DFT results

According to r²SCAN, Cu<sub>2</sub>FeGeSe<sub>4</sub> (Pmn2<sub>1</sub>, #31) has an atomic volume of 21.7 A^3/atom. At the r²SCAN level, Hf5B6 (Cmmm) shows an atomic volume of 12.1 A^3/atom. According to r²SCAN, Sr2CuTeO6 (I4/m) has an atomic volume of 12.6 A^3/atom. When it is measured, the volume is 12.49 Å³/atom (diffraction). At the HSE06 level, AgCd<sub>2</sub>AlS<sub>4</sub> (Pmn2<sub>1</sub>, #31) shows an atomic volume of 23.5 A^3/atom. According to r²SCAN, Ca<sub>2</sub>Cu<sub>3</sub>Si<sub>5</sub> (Ibam, #72) has an atomic volume of 16.1 A^3/atom. At the r2SCAN+U level, BaMn<sub>2</sub>CmO<sub>6</sub> (P4/mmm, #123) shows an atomic volume of 11.8 A^3/atom. According to r²SCAN, Rb<sub>2</sub>Sc<sub>4</sub>O<sub>7</sub> (P-31m, #162) has an atomic volume of 14.6 A^3/atom. According to r²SCAN, CrSBr (F-43m, #216) has an atomic volume of 22.6 A^3/atom.